ordered Hg0.25Cd0.75S0.5Te0.5 in #156, at the lattice parameters of HgZn3S2Te2 by HSE06 -> theoretical band gap 0.62 eV
IrRuPt2O8 in #71 by HSEsol (remark: doubtful: the cells may be in different spin or electronic states, so their differences needn't come from the stated change) -> magnetic moment 0.08 μB/atom
RuNi in #164 by r²SCAN -> resistivity at 300 K 13.2 μΩ cm
Mo2InGaO8 in Imm2 by PET-OMat-S (machine-learned potential) -> volume 11.7 Å³/atom
BeHg2Zn2Te5 in #160 by r²SCAN (remark: doubtful) -> mean lattice thermal conductivity at 300 K 1.623 W/(m K), lattice thermal conductivity across the c axis at 300 K 1.932 W/(m K), lattice thermal conductivity along the c axis at 300 K 1.004 W/(m K), mean lattice thermal conductivity at 300 K with a single isotope of each element 1.640 W/(m K)
Ba2HfMnO6 in #225 by r²SCAN (remark: not the ground state) -> formation energy -3.10 eV/atom
monoclinic hafnium dioxide, at 4 GPa by PET-OMAD-S (machine-learned potential) -> volume 11.0 Å³/atom [measured: HfO2 (P21/c) at ambient pressure: volume = 11.53 Å³/atom (diffraction)]
Ta2Mo2CN3 in #25 by MACE-MPA-0 (machine-learned potential) -> bulk modulus 384 GPa